When Cs₂AlBr₅ (space group P4/mmm, tetragonal) is calculated with r²SCAN, the theoretical VBM–CBM gap is 3.18 eV.
We ran GGA-PBEsol on Si₂CGe (space group P6₃mc, hexagonal) ((0001) in-plane biaxial strain of -2.25%) and found that its cell volume per atom is 14.7 A^3/atom.
We ran TPSS on rhombohedral GeTe (at a pressure of 2 GPa) and found that its cell volume per atom is 25.5 A^3/atom. Experimentally, GeTe (Fm-3m) at ambient pressure has a volume of 27.16 Å³/atom (diffraction).
When BSiPN₄ (space group R3, rhombohedral) is calculated with HSE, the formation energy from the elements is -0.89 eV atom⁻¹.
When MgTiCuIn (space group P4mm, tetragonal) is calculated with HSE, the average DOS within approximately ±0.2 eV of the Fermi level is 0.521 states/eV per atom and the average Fermi velocity is 4.127 10⁵ m/s.
When Be4S3O (space group P-43m) is calculated with r²SCAN, the cell volume per atom is 12.2 A^3/atom.
When rock-salt LaO ((001) in-plane biaxial strain of +3%) is calculated with GGA-PBEsol, the basal-plane resistivity scaling figure of merit (ρ0λ) is 9.067 10⁻¹⁶ Ω m², the c-axis resistivity scaling figure of merit (ρ0λ) is 8.427 10⁻¹⁶ Ω m², the energy relative to the unstrained structure is 25.45 meV per atom and the average in-plane stress (σxx + σyy)/2 (tensile > 0) is 7.664 GPa.
We ran HSE on Sb₂ZrO₅ (space group Cmc2₁, orthorhombic) and found that its theoretical minimum direct band gap is 3.646 eV.
We ran BEEF-vdW on Ba₄Pt₄ZnCd₃ (space group Imm2, orthorhombic) and found that its cell volume per atom is 29.4 A^3/atom.
We ran PET-OMat-S (machine-learned potential) on ZrPdAl (space group P6₃/mmc, hexagonal) (remark: without LO-TO splitting) and found that its highest-frequency Γ mode without LO–TO splitting is 280 cm⁻¹.
We ran r²SCAN on Ba₃In₂O₆ (space group I4/mmm, tetragonal) ((110) in-plane biaxial strain of -1%) and found that its cell volume per atom is 17.1 A^3/atom. When unstrained Ba3In2O6 (I4/mmm) is measured, the volume is 17.29 Å³/atom (diffraction).
When CsRhTe₂ (space group R3̄m, rhombohedral) is calculated with HSE, the theoretical VBM–CBM gap is 1.16 eV.
When Rb₂SeBr₄I₂ (space group C2/m, monoclinic) is calculated with r²SCAN, the ρ is 4.140 g/cm^3, the average nearest-neighbour interatomic distance is 2.883 Å, the length of lattice vector a is 13.35 Å, the unit-cell edge length b is 7.742 Å, the c is 7.823 Å and the conventional-cell β is 125.2 degrees.
When C15 TaV₂ (space group Fd3̄m, cubic) (-3% [110] uniaxial strain, lateral dimensions fixed) is calculated with r²SCAN, the average nearest-neighbour interatomic distance is 2.602 Å, the shortest bond length from V to its first coordination sphere is 2.435 Å and the d_max from V to its first coordination shell is 2.510 Å.
We ran vdW-DF3-opt2 on Sc2RuNi (space group P4/mmm) (at 5 GPa) and found that its cell volume per atom is 15.2 A^3/atom.
When K₂RbBiF₆ (space group R3, rhombohedral) (+3% biaxial strain in (112̄0), no Poisson relaxation) is calculated with r²SCAN, the energy relative to the unstrained structure is 5.954 meV per atom and the average in-plane stress (σxx + σyy)/2 (tensile > 0) is 1.450 GPa.
We ran LC-ωPBE+SOC on n = 3 Ruddlesden–Popper Sr₄Ti₃O₁₀ ((001) in-plane biaxial strain of -0.5%) and found that its theoretical VBM–CBM gap is 8.67 eV. As measured, Sr4Ti3O10 (I4/mmm) has a band gap of 3.39 eV (film, 49.3 nm, in the basal plane, ellipsometry and reflectivity).
We ran HSE06+BSE on CsRbCaI4 (space group I4mm) and found that its electron–hole binding energy of the lowest direct excitonic state is 0.780 eV and its BSE refractive index at 589 nm is 2.004.
When SrAg6F8 (space group R-3) (+1.5% uniaxial strain along [1-100]) is calculated with GGA-PBEsol (remark: doubtful), the static dielectric constant is 12.1.
When rhombohedral KNbO₃ (uniaxial [112̄0] strain of +3%) is calculated with PET-MAD-S 1.6 (machine-learned potential), the energy relative to the unstrained structure is 3.065 meV per atom and the uniaxial stress σ (positive in tension) is 3.112 GPa.
We ran GGA-PBEsol on TiNbSn2As2 (space group P4mm) and found that its average DOS within approximately ±0.2 eV of the Fermi level is 0.333 states/eV per atom, its Hill shear modulus is 60.43 GPa, its polycrystalline Young's modulus (Hill) is 154.4 GPa, its C11 is 188.9 GPa, its C12 is 109.2 GPa and its C13 is 50.71 GPa.
When MgGeN₂ (space group P6₃/mmc, hexagonal) is calculated with GGA-PBEsol, the cell volume per atom is 13.8 A^3/atom.
When L12 CrNi₃ (space group Pm3̄m, cubic) (+2% [001] uniaxial strain, lateral dimensions fixed) is calculated with r²SCAN, the magnetic moment per atom is 0.55 μB/atom.
We ran HLE17 on MgIn₂SeS₃ (space group P1, triclinic) and found that its electron band mass is 0.34 m₀.